Relaxed structures from a DFT study of Zr on C's site in Si2CN4 (Aea2)

They can include metastable forms and reference structures, such as a clean host or a free molecule. Learned potentials proposed many of the starting structures, and made any amorphous part.

A periodic cell (C11N48Si24Zr, charge -1, atomic moments summing to 0.6 μB), relaxed in r2SCAN with forces of up to 0.25 eV/Å left:
84
Lattice="10.9346 0 0 5.4673 -6.963 -7.2743 5.4673 6.963 -7.2743" pbc="T T T"
C 16.419 -0.015 -14.331
Zr 10.814 0.149 -12.806
C 13.598 -0.018 -11.954
C 19.457 0.057 -12.003
N 13.006 1.062 -12.043
N 19.372 -1.205 -11.818
N 14.072 -1.109 -11.826
N 18.75 1.091 -11.775
Si 7.675 -4.124 -9.7
Si 13.185 -4.142 -9.716
Si 10.439 -2.878 -9.738
Si 15.891 -2.79 -9.713
Si 11.44 2.855 -9.729
Si 16.916 2.854 -9.693
Si 8.706 4.149 -9.715
Si 14.198 4.109 -9.705
N 10.868 -1.218 -9.615
C 10.941 -0.012 -9.593
N 11.023 1.196 -9.62
N 16.181 -1.143 -9.515
C 16.354 0.048 -9.495
N 16.488 1.243 -9.412
N 11.668 -3.796 -8.95
N 17.129 -3.681 -8.95
N 8.934 -3.181 -8.963
N 14.384 -3.174 -8.952
N 12.958 3.148 -8.962
N 7.507 3.18 -8.952
N 10.224 3.784 -8.949
N 15.711 3.831 -8.936
Si 11.499 -4.163 -7.275
Si 5.925 -4.038 -7.264
Si 8.765 -2.812 -7.294
Si 14.172 -2.791 -7.279
Si 7.686 2.796 -7.286
Si 13.13 2.801 -7.279
Si 10.404 4.138 -7.275
Si 15.928 4.144 -7.214
N 8.432 -1.174 -7.061
N 13.498 -1.242 -7.105
C 8.349 0.027 -7.092
C 13.509 -0.036 -7.094
N 8.3 1.232 -7.069
N 11.041 -5.777 -7.049
N 13.482 1.167 -7.036
N 10.844 5.747 -7.015
N 5.322 -5.497 -6.864
N 7.509 -3.714 -6.551
N 15.734 -2.851 -6.56
N 6.141 2.941 -6.569
N 5.521 5.573 -6.618
N 13.022 -3.856 -6.529
N 10.275 -3.188 -6.534
N 11.602 3.137 -6.535
N 14.354 3.733 -6.546
N 8.868 3.839 -6.536
Si 7.592 -4.14 -4.906
Si 4.876 -2.725 -4.854
Si 6.055 2.773 -4.87
Si 14.238 4.148 -4.878
Si 8.788 4.161 -4.859
Si 13.135 -4.236 -4.84
Si 10.387 -2.859 -4.849
Si 11.498 2.788 -4.848
N 10.594 -1.2 -4.57
C 10.875 -0.026 -4.602
N 11.137 1.152 -4.584
C 5.506 0.009 -4.452
N 5.917 1.14 -4.451
N 5.104 -1.125 -4.367
N 11.633 -3.755 -4.096
N 6.127 -3.688 -4.119
N 8.894 -3.351 -4.095
N 3.407 -3.225 -4.105
N 13.008 3.163 -4.113
N 7.532 3.278 -4.103
N 4.79 3.655 -4.106
N 10.276 3.758 -4.109
N 8.264 -1.226 -2.315
C 8.201 -0.019 -2.296
N 8.11 1.185 -2.256
N 2.853 -1.189 -2.199
C 2.698 0.009 -2.187
N 2.553 1.205 -2.128

A periodic cell (C11N48Si24Zr, charge +2), relaxed in HSE06 with forces of up to 0.25 eV/Å left:
84
Lattice="10.9346 0 0 5.4673 -6.963 -7.2743 5.4673 6.963 -7.2743" pbc="T T T"
C 16.458 -0.085 -14.289
N 13.73 -1.213 -11.929
C 13.657 -0.016 -11.927
N 13.587 1.179 -11.874
N 19.33 -1.191 -11.753
C 19.119 -0.008 -11.785
N 18.89 1.169 -11.755
Si 14.071 4.179 -9.754
Si 7.64 -4.184 -9.66
Si 13.231 -4.117 -9.658
Si 15.881 -2.67 -9.675
Si 11.5 2.706 -9.672
Si 16.946 2.92 -9.713
Si 8.805 4.1 -9.67
Si 10.448 -2.913 -9.647
N 16.245 -1.018 -9.434
C 11.004 -0.115 -9.4
C 16.297 0.18 -9.419
N 11.237 1.063 -9.42
N 16.335 1.391 -9.353
N 10.776 -1.291 -9.324
N 15.707 4.079 -8.991
N 11.684 -3.911 -8.931
N 17.055 -3.738 -8.945
N 8.933 -3.353 -8.917
N 14.378 -3.073 -8.91
N 13.007 3.164 -8.898
N 7.489 3.27 -8.918
N 10.27 3.652 -8.903
N 16.197 5.403 -8.293
Si 8.75 -2.86 -7.272
Si 7.672 2.806 -7.259
N 5.487 -5.721 -7.174
Si 11.508 -4.229 -7.24
Si 5.957 -4.1 -7.213
Si 14.195 -2.767 -7.213
Si 13.173 2.809 -7.209
Si 10.436 4.061 -7.236
Si 15.872 4.139 -7.194
N 8.422 -1.205 -7.115
C 8.178 -0.03 -7.125
N 7.929 1.147 -7.098
N 11.154 -5.859 -6.973
C 13.693 0.025 -6.958
N 10.835 5.688 -7.023
N 13.721 -1.172 -6.918
N 13.665 1.227 -6.935
N 7.504 -3.768 -6.508
N 13.021 -3.826 -6.502
N 10.268 -3.237 -6.526
N 15.726 -3.063 -6.476
N 11.639 3.084 -6.46
N 6.175 3.236 -6.465
N 8.919 3.712 -6.495
N 14.36 3.858 -6.471
Si 7.677 -4.184 -4.856
Si 10.403 -2.821 -4.879
Si 13.167 -4.159 -4.822
Si 4.977 -2.811 -4.79
Si 6.032 2.795 -4.79
Si 11.459 2.823 -4.77
Si 8.742 4.15 -4.839
Si 14.219 4.151 -4.765
N 10.698 -1.131 -4.694
C 10.858 0.041 -4.561
N 5.687 1.166 -4.56
C 5.519 -0.022 -4.535
N 5.361 -1.205 -4.44
N 10.994 1.219 -4.255
N 6.183 -3.828 -4.061
N 11.657 -3.689 -4.091
N 3.455 -3.202 -4.063
N 8.897 -3.186 -4.106
N 7.563 3.145 -4.061
N 13.006 3.127 -4.061
N 4.808 3.755 -4.056
N 10.274 3.875 -4.07
N 8.088 -1.148 -2.352
C 8.189 0.033 -2.269
C 2.685 -0.059 -2.153
N 3.134 -1.152 -2.15
N 2.095 1.03 -2.096
N 8.468 1.224 -2.114
Zr 10.797 0.53 -1.566

A periodic cell (C11N48Si24Zr), relaxed in HSE06 with forces of up to 0.15 eV/Å left:
84
Lattice="10.9346 0 0 5.4673 -6.963 -7.2743 5.4673 6.963 -7.2743" pbc="T T T"
C 16.398 -0.002 -14.312
Zr 10.929 0.004 -12.843
N 19.758 -1.035 -12.03
N 13.033 1.034 -12.033
C 13.62 -0.041 -11.931
C 19.176 0.041 -11.924
N 14.057 -1.139 -11.818
N 18.745 1.142 -11.806
Si 13.174 -4.156 -9.702
Si 7.678 -4.103 -9.699
Si 10.44 -2.862 -9.716
Si 15.891 -2.828 -9.699
Si 16.899 2.835 -9.696
Si 11.421 2.858 -9.716
Si 14.177 4.109 -9.7
Si 8.687 4.161 -9.7
N 10.869 -1.203 -9.601
C 10.934 -0.002 -9.562
N 10.999 1.198 -9.584
N 16.274 -1.188 -9.536
C 16.395 0.005 -9.536
N 16.516 1.197 -9.51
N 8.921 -3.156 -8.956
N 14.37 -3.168 -8.95
N 7.485 3.179 -8.951
N 12.938 3.158 -8.956
N 11.653 -3.802 -8.942
N 17.107 -3.76 -8.939
N 10.206 3.795 -8.942
N 15.683 3.772 -8.94
Si 11.469 -4.151 -7.268
Si 8.727 -2.817 -7.28
Si 14.17 -2.768 -7.284
Si 7.684 2.771 -7.287
Si 13.133 2.816 -7.28
Si 10.39 4.146 -7.27
Si 5.905 -4.091 -7.241
Si 15.952 4.097 -7.241
N 13.544 -1.204 -7.105
C 8.316 0.004 -7.089
C 13.542 -0.004 -7.086
N 8.301 1.202 -7.122
N 11.059 -5.773 -7.001
N 8.357 -1.192 -7.017
N 13.514 1.192 -7.027
N 10.802 5.769 -7.013
N 5.294 -5.528 -6.743
N 5.627 5.535 -6.742
N 15.718 -2.893 -6.554
N 6.138 2.899 -6.555
N 7.494 -3.762 -6.545
N 12.996 -3.817 -6.525
N 10.246 -3.173 -6.53
N 11.612 3.168 -6.532
N 8.863 3.812 -6.527
N 14.363 3.764 -6.546
Si 7.584 -4.157 -4.892
Si 10.352 -2.814 -4.851
Si 4.878 -2.744 -4.851
Si 6.045 2.746 -4.853
Si 11.506 2.812 -4.852
Si 8.775 4.124 -4.85
Si 14.272 4.156 -4.893
Si 13.083 -4.124 -4.847
N 10.576 -1.15 -4.588
C 10.93 -0.001 -4.605
N 11.284 1.149 -4.586
N 5.094 -1.137 -4.396
C 5.467 0 -4.437
N 5.842 1.136 -4.399
N 6.116 -3.71 -4.108
N 11.6 -3.725 -4.094
N 8.872 -3.325 -4.095
N 3.399 -3.236 -4.093
N 7.522 3.245 -4.094
N 12.983 3.328 -4.094
N 4.803 3.703 -4.108
N 10.257 3.722 -4.094
N 8.294 -1.217 -2.27
C 2.713 0.024 -2.255
C 8.214 -0.019 -2.261
N 2.615 1.221 -2.273
N 2.83 -1.171 -2.211
N 8.115 1.179 -2.227

A periodic cell (C11N48Si24Zr, charge -1, net moment 1 μB), relaxed in HSE06:
84
Lattice="10.9346 0 0 5.4673 -6.963 -7.2743 5.4673 6.963 -7.2743" pbc="T T T"
C 16.444 -0.027 -14.273
C 13.654 0.012 -11.885
N 18.991 1.15 -11.851
N 13.526 1.205 -11.87
N 13.81 -1.178 -11.839
C 19.151 -0.038 -11.817
N 19.282 -1.231 -11.72
Si 15.832 -2.736 -9.655
Si 11.48 2.79 -9.663
Si 16.971 2.789 -9.657
Si 7.586 -4.171 -9.616
Si 13.229 -4.236 -9.629
Si 10.442 -2.903 -9.646
Si 8.757 4.146 -9.646
Si 14.241 4.167 -9.647
C 16.453 0.024 -9.453
N 10.741 -1.244 -9.373
N 15.978 -1.073 -9.442
C 10.964 -0.062 -9.426
N 11.188 1.122 -9.427
N 16.935 1.119 -9.421
N 11.673 -3.874 -8.907
N 17.102 -3.571 -8.879
N 8.939 -3.372 -8.896
N 14.352 -3.149 -8.885
N 7.508 3.276 -8.882
N 12.955 3.259 -8.902
N 15.666 3.556 -8.901
N 10.241 3.724 -8.89
Si 8.748 -2.854 -7.253
Si 15.949 4.142 -7.259
N 5.54 5.689 -7.266
Si 11.507 -4.178 -7.222
Si 5.895 -3.978 -7.174
Si 14.168 -2.731 -7.222
N 8.443 -1.189 -7.161
Si 7.693 2.815 -7.226
Si 13.178 2.869 -7.235
Si 10.42 4.117 -7.223
N 13.539 -1.162 -7.055
C 8.303 0.002 -7.133
C 13.565 0.037 -7.062
N 8.185 1.195 -7.075
N 13.568 1.236 -7.02
N 10.804 5.751 -7.023
N 11.145 -5.805 -6.925
N 5.287 -5.462 -6.899
N 13.011 -3.786 -6.471
N 7.481 -3.69 -6.469
N 10.261 -3.219 -6.488
N 15.713 -2.816 -6.462
N 6.175 3.059 -6.469
N 11.65 3.175 -6.464
N 8.91 3.781 -6.466
N 14.395 3.8 -6.464
Si 13.162 -4.177 -4.808
Si 7.65 -4.127 -4.824
Si 10.411 -2.848 -4.813
Si 4.929 -2.747 -4.762
Si 6.046 2.789 -4.791
Si 11.471 2.817 -4.794
Si 14.232 4.119 -4.79
Si 8.734 4.156 -4.796
N 10.833 -1.205 -4.607
C 10.928 -0.009 -4.618
N 11.028 1.188 -4.542
C 5.492 -0.002 -4.375
N 5.691 1.175 -4.433
N 5.277 -1.175 -4.247
N 6.142 -3.775 -4.057
N 11.637 -3.807 -4.063
N 8.885 -3.158 -4.068
N 10.266 3.815 -4.054
N 3.416 -3.186 -4.039
N 13.008 3.099 -4.04
N 7.557 3.152 -4.033
N 4.812 3.747 -4.048
C 8.083 -0.055 -2.316
N 3.032 -1.112 -2.159
N 8.784 -1.108 -2.051
C 2.535 -0.035 -2.102
N 8.426 1.17 -2.054
N 1.944 1.046 -2
Zr 10.596 0.254 -1.036

A periodic cell (C11N48Si24Zr, charge -2), relaxed in HSE06 with forces of up to 0.12 eV/Å left:
84
Lattice="10.9346 0 0 5.4673 -6.963 -7.2743 5.4673 6.963 -7.2743" pbc="T T T"
C 16.399 0.001 -14.319
N 19.068 1.117 -12.144
N 13.778 -1.229 -11.9
C 13.636 -0.035 -11.938
N 13.497 1.157 -11.917
C 19.174 -0.009 -11.626
N 19.35 -1.133 -11.305
Si 7.758 -4.004 -9.797
Si 11.483 2.85 -9.765
Si 14.17 4.27 -9.755
Si 13.252 -4.295 -9.653
Si 10.515 -2.802 -9.729
Si 15.931 -2.753 -9.727
Si 16.918 2.94 -9.681
Si 8.759 4.217 -9.741
C 10.981 0.022 -9.555
N 10.984 1.223 -9.641
N 16.179 -1.076 -9.507
C 16.371 0.106 -9.487
N 10.968 -1.175 -9.432
N 16.556 1.294 -9.428
N 11.707 -3.814 -8.968
N 17.205 -3.637 -8.995
N 14.423 -3.16 -8.984
N 9.001 -3.134 -8.965
N 12.993 3.182 -8.997
N 7.528 3.272 -8.975
N 10.264 3.816 -8.984
N 15.706 3.924 -8.937
N 12.955 0.918 -7.437
Si 13.094 2.621 -7.354
Si 6.048 -4.194 -7.344
Si 11.527 -4.158 -7.304
Si 8.804 -2.789 -7.299
Si 14.275 -2.832 -7.304
Si 7.667 2.88 -7.304
Si 10.431 4.133 -7.299
N 5.533 -5.751 -7.195
C 13.396 -0.165 -7.196
Si 15.659 4.038 -7.189
Zr 14.718 -6.461 -7.061
C 8.228 0.037 -7.099
N 7.988 1.213 -7.132
N 11.102 -5.774 -6.997
N 8.466 -1.14 -7.035
N 10.768 5.778 -7.024
N 13.793 -1.266 -6.919
N 13.087 -3.886 -6.562
N 7.586 -3.768 -6.571
N 10.338 -3.151 -6.552
N 15.798 -3.108 -6.568
N 11.646 3.182 -6.565
N 14.434 3.054 -6.46
N 6.207 3.308 -6.524
N 8.929 3.768 -6.536
N 15.061 5.412 -6.348
Si 14.387 4.295 -5.066
Si 13.186 -4.173 -4.855
Si 7.726 -4.147 -4.901
Si 4.984 -2.786 -4.895
Si 10.455 -2.783 -4.872
Si 6.069 2.834 -4.863
Si 11.568 2.891 -4.867
Si 8.763 4.109 -4.848
N 5.718 1.185 -4.698
N 5.237 -1.156 -4.56
N 10.837 -1.144 -4.643
C 5.491 0.014 -4.646
C 11.018 0.047 -4.633
N 11.216 1.232 -4.594
N 6.217 -3.732 -4.154
N 13.058 3.357 -4.177
N 11.683 -3.751 -4.108
N 3.476 -3.213 -4.123
N 8.969 -3.229 -4.131
N 7.615 3.063 -4.085
N 4.868 3.783 -4.101
N 10.306 3.832 -4.13
N 8.217 -1.08 -2.595
N 2.932 -1.104 -2.268
C 2.783 0.095 -2.315
N 2.646 1.284 -2.331
C 8.523 -0.162 -1.739
N 8.243 1.156 -1.715

A periodic cell (C11N48Si24Zr, charge -3, net moment 1 μB), relaxed in HSE06 with forces of up to 0.26 eV/Å left:
84
Lattice="10.9346 0 0 5.4673 -6.963 -7.2743 5.4673 6.963 -7.2743" pbc="T T T"
C 16.441 -0.045 -14.298
C 19.236 -0.056 -12.273
N 13.74 -1.185 -11.871
C 13.597 0.003 -11.925
N 13.464 1.191 -11.914
N 19.247 -1.254 -11.839
N 18.958 1.104 -11.826
N 15.753 -3.036 -11.368
Si 13.323 -4.272 -9.693
Si 7.662 -4.122 -9.653
Si 10.497 -2.895 -9.685
Si 15.869 -2.725 -9.681
Si 11.496 2.824 -9.691
Si 16.993 2.815 -9.7
Si 8.754 4.165 -9.671
Si 14.297 4.183 -9.686
C 11.032 -0.045 -9.489
C 16.443 0.038 -9.459
N 11.2 1.148 -9.488
N 16.903 1.139 -9.477
N 10.88 -1.239 -9.441
N 15.973 -1.061 -9.381
N 11.725 -3.903 -8.946
N 17.162 -3.545 -8.915
N 8.982 -3.246 -8.919
N 14.387 -3.154 -8.903
N 7.525 3.257 -8.904
N 12.961 3.306 -8.911
N 15.694 3.549 -8.901
N 10.248 3.728 -8.907
Si 5.933 -4.02 -7.255
Si 8.789 -2.828 -7.256
N 13.452 1.119 -7.266
Si 7.702 2.821 -7.252
Si 13.106 2.776 -7.261
Si 11.51 -4.17 -7.245
Si 14.197 -2.798 -7.233
Si 15.877 4.046 -7.233
Si 10.437 4.08 -7.224
N 16.162 -5.468 -7.082
N 8.416 -1.18 -7.088
C 13.511 -0.064 -7.116
C 8.316 0.015 -7.108
N 8.218 1.21 -7.097
N 11.079 -5.81 -6.98
N 13.553 -1.253 -6.953
N 16.139 5.63 -7.014
N 10.879 5.721 -7.027
N 13.046 -3.879 -6.515
N 7.518 -3.723 -6.516
N 10.311 -3.153 -6.49
N 15.753 -2.867 -6.491
N 6.184 3.029 -6.491
N 11.591 3.056 -6.456
N 14.364 3.574 -6.458
N 8.902 3.807 -6.492
Si 7.663 -4.127 -4.858
Si 13.169 -4.239 -4.82
Si 4.926 -2.772 -4.796
Si 10.412 -2.697 -4.777
Si 6.052 2.788 -4.808
Si 14.18 4.093 -4.829
Si 8.749 4.172 -4.816
Si 11.373 2.67 -4.724
N 5.759 1.148 -4.474
N 10.589 -1.091 -4.431
C 5.508 -0.018 -4.416
N 5.263 -1.185 -4.289
N 10.731 1.23 -4.253
N 6.154 -3.768 -4.091
N 11.658 -3.74 -4.09
N 3.43 -3.213 -4.062
N 8.89 -3.229 -4.08
N 12.97 3.075 -4.067
N 7.564 3.167 -4.069
N 4.796 3.713 -4.072
C 10.222 0.066 -3.954
C 9.055 0.049 -2.775
N 8.532 1.158 -2.265
N 3.007 -1.142 -2.159
N 8.779 -1.092 -2.15
C 2.707 0.021 -2.114
N 2.436 1.186 -2.025
Zr 9.456 0.088 -0.109

A periodic cell (C11N48Si24Zr, charge -4), relaxed in HSE06 with forces of up to 0.24 eV/Å left:
84
Lattice="10.9346 0 0 5.4673 -6.963 -7.2743 5.4673 6.963 -7.2743" pbc="T T T"
C 16.43 -0.04 -14.303
C 19.307 -0.05 -12.442
N 13.747 -1.183 -11.873
C 13.596 0.004 -11.929
N 13.457 1.192 -11.919
N 19.239 -1.219 -11.8
N 18.951 1.067 -11.801
N 15.748 -3.042 -11.366
Si 13.32 -4.272 -9.69
Si 7.663 -4.115 -9.665
Si 10.491 -2.894 -9.692
Si 15.871 -2.727 -9.68
Si 11.492 2.823 -9.69
Si 16.992 2.809 -9.706
Si 8.747 4.159 -9.678
Si 14.296 4.185 -9.684
C 11.032 -0.046 -9.49
N 11.203 1.146 -9.489
N 10.89 -1.241 -9.432
N 15.965 -1.066 -9.379
C 16.432 0.037 -9.44
N 16.869 1.144 -9.426
N 11.723 -3.9 -8.948
N 17.162 -3.549 -8.914
N 8.983 -3.253 -8.914
N 14.386 -3.154 -8.902
N 7.52 3.257 -8.9
N 12.957 3.307 -8.913
N 15.691 3.547 -8.905
N 10.242 3.725 -8.906
Zr 14.933 -6.899 -7.32
Si 5.931 -4.024 -7.25
Si 8.793 -2.829 -7.256
N 13.454 1.127 -7.27
Si 7.696 2.82 -7.252
Si 13.114 2.79 -7.257
Si 11.513 -4.167 -7.244
Si 14.191 -2.803 -7.229
Si 15.882 4.049 -7.234
Si 10.434 4.082 -7.223
N 8.425 -1.177 -7.092
C 13.515 -0.057 -7.12
C 8.325 0.017 -7.114
N 8.231 1.212 -7.097
N 11.053 -5.804 -6.998
N 16.18 -5.468 -7.049
N 13.558 -1.245 -6.958
N 16.208 5.619 -7.033
N 10.86 5.726 -7.034
N 13.039 -3.871 -6.516
N 7.518 -3.711 -6.512
N 10.311 -3.151 -6.486
N 15.752 -2.856 -6.493
N 6.179 3.008 -6.49
N 11.589 3.058 -6.458
N 14.368 3.587 -6.462
N 8.898 3.805 -6.49
Si 7.658 -4.122 -4.858
Si 13.184 -4.315 -4.817
Si 4.912 -2.778 -4.795
Si 10.421 -2.706 -4.77
Si 6.042 2.79 -4.804
Si 8.747 4.169 -4.815
Si 14.164 4.169 -4.83
Si 11.381 2.672 -4.722
N 5.772 1.143 -4.465
N 10.587 -1.093 -4.43
C 5.51 -0.021 -4.41
N 5.257 -1.187 -4.286
N 10.736 1.228 -4.256
N 6.152 -3.762 -4.089
N 11.659 -3.749 -4.091
N 3.42 -3.21 -4.064
N 8.889 -3.231 -4.079
N 12.973 3.074 -4.075
N 7.559 3.172 -4.068
N 4.791 3.708 -4.072
C 10.223 0.064 -3.95
C 9.052 0.048 -2.767
N 8.529 1.162 -2.274
N 3.001 -1.146 -2.151
N 8.762 -1.093 -2.151
C 2.707 0.02 -2.117
N 2.446 1.188 -2.04

A periodic cell (C11N48Si24Zr, charge +1, net moment 1 μB), relaxed in HSE06 with forces of up to 0.23 eV/Å left:
84
Lattice="10.9346 0 0 5.4673 -6.963 -7.2743 5.4673 6.963 -7.2743" pbc="T T T"
C 16.395 0 -14.305
Zr 10.931 0.002 -12.733
N 19.786 -1.014 -12.025
N 13.009 1.018 -12.028
C 13.61 -0.054 -11.931
C 19.184 0.059 -11.928
N 14.026 -1.159 -11.828
N 18.766 1.163 -11.825
Si 13.17 -4.16 -9.697
Si 7.691 -4.11 -9.71
Si 10.438 -2.853 -9.71
Si 15.889 -2.828 -9.702
Si 16.899 2.833 -9.701
Si 11.418 2.851 -9.71
Si 14.163 4.114 -9.708
Si 8.687 4.163 -9.696
N 10.887 -1.202 -9.588
N 10.975 1.199 -9.584
N 16.295 -1.194 -9.513
C 10.931 -0.002 -9.544
C 16.396 0.003 -9.52
N 16.496 1.199 -9.5
N 17.102 -3.795 -8.951
N 8.915 -3.146 -8.959
N 12.941 3.146 -8.959
N 11.646 -3.804 -8.946
N 14.371 -3.171 -8.948
N 7.482 3.179 -8.949
N 10.21 3.8 -8.946
N 15.687 3.801 -8.949
Si 11.455 -4.152 -7.271
Si 5.933 -4.101 -7.268
Si 8.72 -2.817 -7.279
Si 14.17 -2.78 -7.283
Si 7.685 2.783 -7.285
Si 13.137 2.819 -7.279
Si 15.922 4.104 -7.266
Si 10.4 4.15 -7.272
N 13.648 -1.188 -7.062
C 8.245 -0.009 -7.06
C 13.609 0.011 -7.057
N 8.201 1.189 -7.075
N 11.044 -5.769 -6.991
N 8.306 -1.205 -7.003
N 13.554 1.208 -7.009
N 10.812 5.769 -7.003
N 5.31 -5.612 -6.777
N 5.614 5.615 -6.778
N 7.496 -3.799 -6.551
N 12.98 -3.802 -6.528
N 10.239 -3.165 -6.534
N 15.712 -3.006 -6.542
N 6.143 3.009 -6.541
N 11.617 3.166 -6.533
N 8.875 3.801 -6.527
N 14.359 3.803 -6.55
Si 7.591 -4.168 -4.887
Si 10.345 -2.804 -4.856
Si 11.511 2.806 -4.855
Si 14.266 4.173 -4.886
Si 13.075 -4.098 -4.849
Si 4.882 -2.764 -4.849
Si 6.039 2.765 -4.848
Si 8.781 4.101 -4.849
N 10.567 -1.146 -4.581
C 10.929 0.001 -4.601
N 11.291 1.147 -4.579
N 5.134 -1.15 -4.461
C 5.463 0 -4.496
N 5.793 1.15 -4.458
N 6.11 -3.744 -4.115
N 11.592 -3.719 -4.095
N 8.867 -3.327 -4.097
N 3.398 -3.227 -4.09
N 7.522 3.233 -4.09
N 12.988 3.333 -4.098
N 4.811 3.742 -4.115
N 10.263 3.719 -4.095
N 8.276 -1.22 -2.264
C 2.725 0.025 -2.256
C 8.199 -0.021 -2.256
N 2.636 1.223 -2.271
N 2.828 -1.171 -2.207
N 8.107 1.176 -2.215

A periodic cell (C11N48Si24Zr, charge +3, net moment 1 μB), relaxed in HSE06:
84
Lattice="10.9346 0 0 5.4673 -6.963 -7.2743 5.4673 6.963 -7.2743" pbc="T T T"
C 16.461 -0.095 -14.281
N 13.728 -1.218 -11.926
C 13.658 -0.022 -11.932
N 13.588 1.174 -11.894
C 19.114 -0.014 -11.77
N 18.886 1.165 -11.755
N 19.33 -1.196 -11.728
Si 14.052 4.165 -9.758
Si 7.643 -4.172 -9.658
Si 13.242 -4.116 -9.662
Si 10.464 -2.927 -9.652
Si 15.873 -2.637 -9.687
Si 11.496 2.688 -9.668
Si 16.945 2.931 -9.714
Si 8.81 4.088 -9.666
N 16.225 -0.99 -9.432
C 11.009 -0.131 -9.392
C 16.276 0.208 -9.413
N 11.237 1.048 -9.414
N 10.788 -1.309 -9.315
N 16.311 1.419 -9.341
N 17.063 -3.696 -8.954
N 15.699 4.111 -9
N 11.694 -3.937 -8.934
N 8.947 -3.369 -8.916
N 14.382 -3.068 -8.912
N 13.002 3.154 -8.892
N 7.483 3.287 -8.916
N 10.273 3.648 -8.902
N 16.173 5.438 -8.338
Si 8.77 -2.844 -7.281
Si 7.67 2.812 -7.26
N 5.541 -5.701 -7.164
Si 11.51 -4.243 -7.241
Si 5.994 -4.024 -7.239
Si 14.179 -2.768 -7.219
Si 13.176 2.808 -7.201
Si 10.438 4.051 -7.231
Si 15.867 4.165 -7.207
N 8.421 -1.199 -7.123
C 8.168 -0.024 -7.133
N 7.908 1.15 -7.106
N 11.161 -5.869 -6.96
N 10.833 5.679 -7.024
N 13.768 -1.168 -6.899
C 13.72 0.029 -6.942
N 13.674 1.229 -6.917
N 7.515 -3.759 -6.515
N 13.02 -3.83 -6.502
N 10.277 -3.233 -6.53
N 15.709 -3.121 -6.472
N 6.174 3.27 -6.476
N 8.92 3.707 -6.494
N 14.358 3.883 -6.478
N 11.636 3.064 -6.448
Si 7.676 -4.192 -4.855
Si 10.4 -2.836 -4.882
Si 13.166 -4.164 -4.821
Si 4.975 -2.827 -4.78
Si 6.032 2.795 -4.805
Si 11.46 2.822 -4.758
Si 8.739 4.146 -4.841
Si 14.225 4.152 -4.763
N 10.686 -1.128 -4.683
C 5.524 -0.028 -4.58
N 5.701 1.157 -4.604
N 5.358 -1.213 -4.49
C 10.849 0.037 -4.534
N 10.984 1.208 -4.162
N 6.185 -3.836 -4.058
N 11.658 -3.684 -4.091
N 3.452 -3.201 -4.058
N 8.892 -3.188 -4.108
N 7.566 3.129 -4.064
N 13.017 3.104 -4.061
N 4.81 3.742 -4.057
N 10.275 3.878 -4.072
N 8.07 -1.148 -2.361
C 8.191 0.026 -2.256
N 3.125 -1.14 -2.147
C 2.656 -0.063 -2.112
N 8.527 1.212 -2.087
N 2.024 1.021 -2.028
Zr 10.775 0.511 -1.698

A periodic cell (C11N48Si24Zr, charge -4), relaxed in HSE06 with forces of up to 0.26 eV/Å left:
84
Lattice="10.9346 0 0 5.4673 -6.963 -7.2743 5.4673 6.963 -7.2743" pbc="T T T"
C 16.436 -0.039 -14.295
C 19.249 -0.058 -12.302
N 13.726 -1.192 -11.875
N 19.27 -1.249 -11.853
C 13.579 -0.005 -11.936
N 13.437 1.182 -11.933
N 18.984 1.1 -11.843
N 15.752 -3.025 -11.367
Si 13.335 -4.307 -9.681
Si 7.654 -4.112 -9.659
Si 10.498 -2.903 -9.682
Si 15.856 -2.725 -9.681
Si 11.492 2.826 -9.688
Si 16.988 2.806 -9.706
Si 8.748 4.171 -9.673
Si 14.279 4.202 -9.692
C 11.021 -0.046 -9.495
C 16.464 0.032 -9.453
N 11.181 1.148 -9.492
N 16.946 1.125 -9.469
N 10.874 -1.24 -9.449
N 15.977 -1.059 -9.374
N 11.721 -3.902 -8.941
N 17.158 -3.533 -8.914
N 8.979 -3.243 -8.917
N 14.366 -3.122 -8.907
N 7.518 3.269 -8.904
N 12.954 3.287 -8.909
N 15.675 3.507 -8.911
N 10.24 3.731 -8.906
Si 5.935 -4.012 -7.254
Si 8.797 -2.822 -7.25
Si 7.698 2.829 -7.253
Si 13.101 2.781 -7.258
Si 15.874 4.044 -7.259
Si 11.508 -4.162 -7.242
Si 14.191 -2.793 -7.236
N 13.446 1.12 -7.242
Si 10.438 4.08 -7.219
N 16.185 -5.464 -7.06
N 8.426 -1.169 -7.096
C 13.503 -0.063 -7.093
C 8.327 0.025 -7.112
N 8.227 1.22 -7.108
N 16.16 5.626 -7.066
N 11.074 -5.805 -6.973
N 10.864 5.727 -7.026
N 13.546 -1.251 -6.929
N 13.046 -3.875 -6.514
N 7.518 -3.707 -6.513
N 10.315 -3.145 -6.487
N 15.749 -2.858 -6.492
N 6.18 3.025 -6.492
N 11.589 3.062 -6.452
N 14.367 3.574 -6.461
N 8.898 3.812 -6.492
Si 7.662 -4.124 -4.858
Si 13.168 -4.248 -4.823
Si 4.923 -2.773 -4.796
Si 10.418 -2.68 -4.756
Si 6.057 2.788 -4.807
Si 14.182 4.092 -4.834
Si 8.747 4.163 -4.81
Si 11.356 2.642 -4.713
N 5.751 1.148 -4.477
C 5.505 -0.019 -4.416
N 5.255 -1.185 -4.29
N 10.633 -1.116 -4.349
N 10.73 1.222 -4.261
N 6.149 -3.766 -4.089
N 11.655 -3.776 -4.099
N 8.893 -3.25 -4.083
N 3.426 -3.213 -4.063
N 12.967 3.087 -4.069
N 7.566 3.157 -4.066
N 4.796 3.708 -4.071
C 10.196 0.055 -3.864
C 9.117 0.044 -2.808
N 3.01 -1.134 -2.163
N 8.712 -1.107 -2.155
N 8.599 1.182 -2.206
C 2.704 0.028 -2.12
N 2.439 1.194 -2.029
Zr 9.484 0.098 -0.224
